First-principles data

L10 CuAu (P4/mmm, #123) / PBE / average volume per atom: 15.0 A^3/atom [lab value: volume 14.39 Å³/atom (diffraction)]
trigonal Ga<sub>5</sub>AlN<sub>6</sub> (P31m, #157) / GFN1-xTB (tight binding) / average volume per atom: 12.8 A^3/atom
HgZnTe2 (P-4m2) / PBE / average volume per atom: 32.8 A^3/atom
MoSiC2 (P63mc) / PBE / average volume per atom: 11.7 A^3/atom
tetragonal Al<sub>3</sub>Ru<sub>2</sub> (I4/mmm, #139) / r²SCAN / average volume per atom: 13.5 A^3/atom
ZrFePdSi2 (I-4m2) / PBE / average volume per atom: 14.9 A^3/atom
monoclinic ordered ZrSe<sub>1.5</sub>S<sub>0.5</sub> (P2<sub>1</sub>, #4) / PET-MAD-S 1.6 (machine-learned potential) / average volume per atom: 23.2 A^3/atom
rhombohedral ordered Na<sub>0.5</sub>Li<sub>0.5</sub>NbO<sub>3</sub> (R3, #146) / MACE-MPA-0 (machine-learned potential) / average volume per atom: 12.0 A^3/atom
GeBiSbTe₄ (R3m, No. 160) / rev-vdW-DF2 / average volume per atom: 31.8 A^3/atom
rhombohedral ordered PbS<sub>0.5</sub>Se<sub>0.5</sub> (R-3m, #166) / PET-MAD-S 1.6 (machine-learned potential) / average volume per atom: 28.1 A^3/atom
NbV2MoO6 (R3) / PBEsol (remark: doubtful) / average volume per atom: 10.3 A^3/atom
rhombohedral germanium carbide (R-3m, #166) / PBE / average volume per atom: 12.7 A^3/atom
MnP-type platinum monosilicide / PBE / average volume per atom: 15.5 A^3/atom [lab value: volume 14.79 Å³/atom (diffraction)]
NaTaO3 (R3c) / PBEsol / average volume per atom: 11.9 A^3/atom [lab value: NaTaO3 (Pnma): volume 12.54 Å³/atom (diffraction)]
GaIn3O6 (Pm) / MACE-MPA-0 (machine-learned potential) / average volume per atom: 13.0 A^3/atom
hcp zinc metal (P6<sub>3</sub>/mmc, #194) / r²SCAN (remark: doubtful: the k-mesh, or the interpolation on it, may be too coarse) / average volume per atom: 14.4 A^3/atom [lab value: volume 15.21 Å³/atom (diffraction)]
Pt2GeSi (Pmc21) / PET-MAD-S 1.6 (machine-learned potential) / average volume per atom: 15.8 A^3/atom
Al4AsP2Sb (Cm) / GFN1-xTB (tight binding) / average volume per atom: 22.1 A^3/atom
rhombohedral InYSc<sub>2</sub>O<sub>6</sub> (R3, #146) / MACE-MPA-0+D3(BJ) (machine-learned potential) / average volume per atom: 12.8 A^3/atom
orthorhombic Mo<sub>2</sub>WTa<sub>2</sub> (Fmmm, #69) / PBEsol / average volume per atom: 16.3 A^3/atom
Mo2N (P63/mmc) / PET-OMat-S (machine-learned potential) / average volume per atom: 12.2 A^3/atom [lab value: Mo2N (I41/amd): volume 11.76 Å³/atom (diffraction)]
rhombohedral RuBiO<sub>3</sub> (R3c, #161) / SevenNet-l3i5 (machine-learned potential) / average volume per atom: 12.8 A^3/atom
C49-titanium disilicide / r²SCAN / average volume per atom: 14.2 A^3/atom [lab value: TiSi2 (Fddd): volume 14.14 Å³/atom (diffraction)]
MgGeSn2O6 (R3) / PBEsol+U / average volume per atom: 12.3 A^3/atom
ZrSiC2 (P63mc) / PBEsol / average volume per atom: 13.1 A^3/atom
monoclinic Bi<sub>2</sub>Ba<sub>2</sub>O<sub>2</sub>Se<sub>3</sub> (C2/m, #12) / SevenNet-l3i5 (machine-learned potential) / average volume per atom: 27.5 A^3/atom [lab value: Bi2Ba2O2Se3 (P21/c): volume 26.45 Å³/atom (295 K, diffraction)]
Al6Ga2P7Sb (Cm) / PBE / average volume per atom: 21.9 A^3/atom
tetragonal ordered AgIn<sub>0.5</sub>Ga<sub>0.5</sub>Te<sub>2</sub> (I-4, #82) / PBE+D3(BJ) / average volume per atom: 31.6 A^3/atom
K2O6BrCl (R3m) / r²SCAN / average volume per atom: 16.6 A^3/atom
triclinic ordered Zn<sub>0.75</sub>Cd<sub>0.25</sub>SeO<sub>3</sub> (P-1, #2) / LDA / average volume per atom: 11.2 A^3/atom
tetragonal Al<sub>4</sub>Ba (I4/mmm, #139) / MACE-MPA-0 (machine-learned potential) / average volume per atom: 23.7 A^3/atom
cubic IrMn<sub>2</sub>Ge (F-43m, #216) / PBEsol / average volume per atom: 12.5 A^3/atom